Simulation summary

Cs2Sb (Pnma), at the r2SCAN+rVV10 geometry; G0W0@HSE06; theoretical band gap: 1.33 eV
Li3N (P6/mmm); B3LYP; V/N: 10.8 Å³/atom [experiment: volume 11.36 Å³/atom (diffraction)]
Fe2Se3O9 (P63/m); vdW-DF3-opt2; unit-cell edge length a: 7.840 Å; unit-cell parameter c: 7.361 Å [experiment: a = 7.872, c = 7.326 Å (single crystal, single-crystal X-ray diffraction)]
GdFeO3 (Pnma); r2SCAN; unit-cell edge length a: 5.617 Å; b lattice parameter: 7.657 Å; unit-cell parameter c: 5.332 Å [experiment: a = 5.578 Å (powder XRD, on the paper's own axes)]
Mg7Si4O16H2 (C2); r2SCAN; binding energy per atom relative to free atoms: 5.63 eV/atom
ZrI3 (Pmmn); revPBE+D3; formation energy: -0.93 eV/atom [experiment: ZrI3 (phase not stated): formation enthalpy -397.48 kJ/mol, or -1.0299 eV/atom (298 K)]
zinc-blende AlP (F-43m); PBE; formation energy: -0.64 eV/atom [experiment: formation enthalpy -39.8 kcal/mol, or -0.863 eV/atom (298 K)]
rock-salt NaF (Fm-3m); r²SCAN0; static relative permittivity: 4.6 [experiment: static permittivity 5.0719 (NaCl structure, single crystal, 300 K, at 1 kHz)]